First-principles data

formula, symmetry, case, method, remark, result, expt.
In2Ga2P3Sb, "P3m1, no. 156", "Ge(P) (site 1 of 3), 1 in 12", MS-B86bl, doubtful: the cell isn't fully relaxed, substitution energy 1.03 eV, -
LaSc2Rh9, "C2/m, no. 12", "Ni(Rh) (12-fold site), 1 in 27", WC, -, density of states within about 0.4 eV of the Fermi level 1.014 states/eV per atom, -
2H-Au, -, "(11-20) facet, 7.1 Å film", HSE03, doubtful: it includes the strain energy of another functional's geometry, surface energy 0.93 J/m2, Au (Fm-3m): mean surface energy = 1.35 J/m²
L21 MnCo2Al, -, "Ga(Mn), 1 in 8", PBEsol+DMFT, -, largest lasting moment of a d shell in the paramagnet 3.279 μB; largest instantaneous moment of a d shell 3.493 μB, -
Ti3N, R-3c, -, PBEsol, -, lowest optical phonon at the zone centre (negative if imaginary) 154.7 cm⁻¹, -
In4Ga2As3Sb3, P1, "neutral Ga-on-Sb antisite (next to 1 Ga and 3 In), 36-atom cell", HSE06, -, calculated gap between filled and empty levels 0.000 eV, -
YNi4Al, "Cmmm, no. 65", "Al(Y)^×, 36-atom cell", r²SCAN, -, density of states within about 0.4 eV of the Fermi level 0.658 states/eV per atom, -
Y3Ni2AuIn3, "P-62m, no. 189", -, PBEsol, -, lowest optical phonon at the zone centre (negative if imaginary) 78.16 cm⁻¹, -
Y3Au4Ga2, "C2/m, no. 12", "(110) facet, 8.2 Å film", HISS+SOC, -, calculated band gap 0.00 eV, -
Sc3RhGa2, P4/mmm, -, PBEsol, -, density of states within about 0.2 eV of the Fermi level 0.504 states/eV per atom, -
Sc4PAsBi2, "Imma, no. 74", -, r²SCAN, -, lattice constant a 8.017 Å; lattice constant b 11.42 Å; lattice constant c 8.144 Å; density 6.266 g/cm³; mean distance to the nearest neighbour 2.787 Å; mean distance from Bi to its 6 nearest neighbours 2.929 Å, -
Pd5Cu2Sb, "Fmmm, no. 69", "Ga(Sb), 1 in 4", HSE06, -, density of states within about 0.4 eV of the Fermi level 0.284 states/eV per atom, -
VW7Mo4Pd4, "I4mm, no. 107", -, r2SCAN+SOC, doubtful: it includes the strain energy of another functional's geometry, formation energy 0.06 eV/atom, -
Zr3AlCN, "P-3m1, no. 164", "Va(Zr)^× (next to 3 C), 36-atom cell", PBEsol, -, density of states within about 0.4 eV of the Fermi level 0.447 states/eV per atom, -
TaRh2Al, P4/mmm, -, PBEsol, -, volume 14.3 Å³/atom, -
UBi2O6, "P-3m1, no. 164", "(11-20) facet, 7.8 Å film", HSE06, -, calculated band gap 2.84 eV, -
ilmenite-type ZnGeO3, R-3, "Te substituting for Zn, 1 in 8", TM, doubtful: it includes the strain energy of another functional's geometry, substitution energy 5.11 eV, -
SrPdMnGe2, "I-4m2, no. 119", -, r²SCAN, -, density of states within about 0.4 eV of the Fermi level 0.419 states/eV per atom; spin polarisation near the Fermi level 19.81 %; largest spin moment on one atom 3.883 μB, -
V6Ni3Pt, "Amm2, no. 38", -, PET-OMat-S (machine-learned potential), doubtful: the cell and its end members may not have kept one structure, energy of mixing from V3Ni2 and V3Pt2 in the I4/mmm structure -8.845 meV/atom, -
LaY2ScIn4, "R-3m, no. 166", -, r²SCAN, -, volume 26.7 Å³/atom, -
TiNi3Si4, "Pm, no. 6", "Va(Ti)^×, 32-atom cell, from the pure elements", optB88-vdW, doubtful: it includes the strain energy of another functional's geometry, formation energy 1.81 eV, -
Hf4TaN4, "I4/m, no. 87", -, MACE-MPA-0 (machine-learned potential), -, volume 12.6 Å³/atom, -
MgCdHg2Te4, R3m, "(11-20) surface, 4.6 Å film", HSE06, -, mean distance to the nearest neighbour 2.744 Å; distance between the film's outermost nuclei 2.829 Å; shortest distance between two atoms 2.717 Å, -
Mg2AgInS4, "Fmm2, no. 42", -, mTASK, -, median energy of the optical transitions 8.775 eV, -
Ti8ZnSb2, "C2/m, no. 12", "(001) facet, 19.1 Å film", PBEsol, -, density of states within about 0.2 eV of the Fermi level 1.315 states/eV per atom, -
Ag4Au5Cu6, "R3, no. 146", -, PBEsol, -, volume 16.0 Å³/atom, -
SnGe4C, "Cm, no. 8", -, PBEsol, -, transverse speed of sound in a polycrystal 2.925 km/s; elastic Debye temperature 354.6 K, -
Au2Ag8Zn, C2/m, "(110) surface, 7.8 Å film", GAM, doubtful, density of states within about 0.2 eV of the Fermi level 0.291 states/eV per atom, -
Ag3SiTe4, I-42m, "(100) surface, 12.3 Å film", PBEsol, -, electron affinity 4.47 eV, -
GaSn2Bi, "I-42d, no. 122", "(110) facet, 9.1 Å film", WC, doubtful: it includes the strain energy of another functional's geometry, surface energy 0.55 J/m2, -
ordered InP0.75As0.25, "I212121, no. 24", "S(As), 1 in 4", GAM, doubtful: it includes the strain energy of another functional's geometry, substitution energy 0.05 eV, -
BaSnO3, "C2/c, no. 15", -, MACE-MPA-0+D3(BJ) (machine-learned potential), -, volume 17.0 Å³/atom, BaSnO3 (Pm-3m): volume = 13.87 Å³/atom (diffraction)